1. Ca₂NiIr₃Sb₄ (#115): r2SCAN worst-axis ρ_0λ 63.6 ×10⁻¹⁶ Ω m²
2. Na₃MnRh₂S₆ (#12): r2SCAN electric field gradient V_zz at Mn -4.25 ×10²¹ V/m², η of the EFG at Mn 0.40, absolute value of eQV_zz/h at the manganese nucleus 33.9 MHz, highest Mn NQR frequency 9.87 MHz, electric field gradient V_zz at Rh 1.58 ×10²¹ V/m², η of the EFG at Rh 0.67
3. (NH₄)₂Cd₃(SO₄)₃(OH)₂·2H₂O (#36): r²SCAN+rVV10 occupation n_3p per S atom 1.2, centroid of the occupied S 3p PDOS (E_VBM = 0) -6.06 eV, occupation n_2p per O atom 5.0, centroid of the occupied O 2p PDOS (E_VBM = 0) -3.00 eV
4. C₁₈H₁₄FNO₃S (#2): r²SCAN+rVV10 ⟨q_Bader⟩(C) 0.08 e, ⟨q_Bader⟩(H) 0.11 e, ⟨q_Bader⟩(O) -1.32 e, ⟨q_Bader⟩(N) -1.42 e, ⟨q_Bader⟩(S) 3.20 e, ⟨q_Bader⟩(F) -0.69 e
5. K₂CuCdF₆ (#123): r2SCAN Cu–F nearest-neighbor distance 1.93 Å, Cd–F nearest-neighbor distance 2.18 Å, K–F nearest-neighbor distance 2.91 Å
6. CaZn2Si2O7·H2O (Aea2): HSE06 theoretical minimum vertical gap between the valence and conduction bands 5.54 eV, theoretical band gap with SOC 5.53 eV
7. Co5RhIr4 (P-1): r2SCAN heat of formation 0.06 eV per atom
8. La6Ir3O (Cmc21): r2SCAN heat of formation -1.19 eV per atom
9. KSe₃ (#5): r²SCAN+rVV10 shifted to the HSE06 gap RI at 589 nm (almost normal to the bc plane) 2.33, real part of the refractive index for E ∥ b at 589 nm 3.40, refractive index (589 nm, 10° from c) 4.36
10. CaSnSe₂F (#129): r²SCAN+rVV10 compression modulus 50 GPa
11. layered Li₂MnO₃ (#12): r²SCAN+U shifted to the HSE06 gap n(0) 2.19, high-frequency dielectric constant 4.81, real part of the complex refractive index at 589 nm 2.28, optical birefringence (λ → ∞) 0.148, Δn at 589 nm 0.172, Abbe value 18
12. SrZnOTe (P212121): r2SCAN theoretical E_gap 2.52 eV
13. Sr4CaS5 (I4/mmm): HSE06 theoretical minimum vertical gap between the valence and conduction bands 3.47 eV, theoretical band gap with SOC 3.38 eV
14. PdAu2Zn8 (Imm2): r2SCAN theoretical E_gap 0.00 eV
15. CaPdScO4 (C2/c): r2SCAN absolute value of eQV_zz/h at the scandium nucleus 17.1 MHz, highest Sc NQR frequency 3.44 MHz
16. Ag6TaNbTe8 (P-4m2): r²SCAN+rVV10 occupation n_4d per Ag atom 9.8, centroid of the occupied Ag 4d PDOS (E_VBM = 0) -4.43 eV, occupation n_5d per Ta atom 4.0, centroid of the occupied Ta 5d PDOS (E_VBM = 0) -2.50 eV, occupation n_4d per Nb atom 4.3, centroid of the occupied Nb 4d PDOS (E_VBM = 0) -2.43 eV
17. Sr2VMoO6 (Cmme): HSE06 theoretical E_gap 0.70 eV
18. LaY₂Bi₃ (#71): r²SCAN+rVV10 Y–Bi nearest-neighbor distance 3.15 Å, La–Bi nearest-neighbor distance 3.21 Å
19. Ti₂TaAu (#123): r2SCAN real relative permittivity (n² − k²) at 633 nm -3.7, imaginary part of the dielectric constant at a wavelength of 633 nm 20
20. B₂SO₆ (#72): r2SCAN absolute value of eQV_zz/h at the sulfur nucleus 5.22 MHz, highest S NQR frequency 2.64 MHz
21. Ca₃LaTl₄ (#166): r2SCAN DOS at the Fermi level 0.63 per eV per atom
22. Mg₆Ir₂Pd (#164), iridium-193 Mössbauer spectra: r2SCAN chemical isomer shift of Ir relative to iridium metal 0.42 mm/s
23. CsAgMoCl₆ (#149): r²SCAN+U+rVV10 occupation n_5p per Cs atom 6.0, centroid of the occupied Cs 5p PDOS (E_VBM = 0) -7.19 eV, occupation n_4d per Ag atom 9.9, centroid of the occupied Ag 4d PDOS (E_VBM = 0) -1.68 eV, occupation n_4d per Mo atom 4.4, occupation n_3p per Cl atom 5.5
24. BiSCl (Pnma): r²SCAN+rVV10 theoretical E_gap 2.15 eV [lab value: band gap 1.89 eV (experimental value quoted from Springer Materials)]
25. TlSrUCl6 (P-31c): r²SCAN+U shifted to the HSE06 gap photon energy hν at the 1 per micron onset of direct absorption 3.12 eV, theoretical excess of the optical onset over the energy gap 0.01 eV, photon energy hν at the 10 per micron onset of direct absorption 3.46 eV, α_dir(589 nm) 0.00 per μm, limiting efficiency of a 0.5-micrometre-thick solar cell based on the direct absorption spectrum 3.2 %
26. LiAgPuBr6 (P-31c): r²SCAN+U occupation n_4d per Ag atom 9.9, centroid of the occupied Ag 4d PDOS (E_VBM = 0) -1.92 eV, occupation n_6d per Pu atom 2.3, occupation n_5f per Pu atom 4.9, centroid of the occupied Pu 5f PDOS (E_VBM = 0) -2.15 eV, occupation n_4p per Br atom 5.3
27. Zr₆RuBr₁₅ (#229): r²SCAN+rVV10 occupation n_4d per Zr atom 2.7, occupation n_4d per Ru atom 7.2, E_F-referenced center of mass of the occupied Ru 4d partial DOS -2.67 eV, occupation n_4p per Br atom 5.3, E_F-referenced center of mass of the occupied Br 4p partial DOS -3.71 eV
28. LiTlAg₂Br₆ (#146): r²SCAN+rVV10 cell volume per atom 26.8 A^3/atom
29. Sr2AgZn3 (Fmmm): r2SCAN hyperbolic spectral bandwidth Δ(ħω) 0.00 eV, ⟨ε_2^inter⟩ (800–2500 nm) 23
30. CuCoGeS₄ (#74): r2SCAN 44 component of the elastic stiffness tensor in Voigt notation 76.4 GPa, 55 component of the elastic stiffness tensor in Voigt notation 78.5 GPa, 66 component of the elastic stiffness tensor in Voigt notation 44.9 GPa
31. AgTa₂O₆ (#12): r2SCAN electron DOS effective mass 3.5 mₑ, effective DOS N_c (T = 300 K) 1.6e+20 per cm³, separation between the lowest conduction band and the next one of the same spin 3.33 eV, hole effective mass m_p* 1.2 mₑ, hole DOS effective mass 4.2 mₑ, valence-band effective DOS at 300 K 2.2e+20 per cm³
32. RbCN3O6 (P21/c): r2SCAN energy above the convex hull 472 meV/atom, cohesive energy 4.02 eV per atom, density ρ 2.66 g/cm^3